| Compound | Symmetry | System | Functional | Result | experiment |
|---|---|---|---|---|---|
| AlBP2 | P3m1 | +1.5% uniaxial strain parallel to [1-100] | PBE0-1/3 | calculated bandgap energy 2.32 eV | - |
| Cs2MgH4 | I4/mmm | - | SCAN0 | cell volume per atom 19.2 A^3/atom | Cs2MgH4 (Pnma): volume = 23.59 Å³/atom (diffraction) |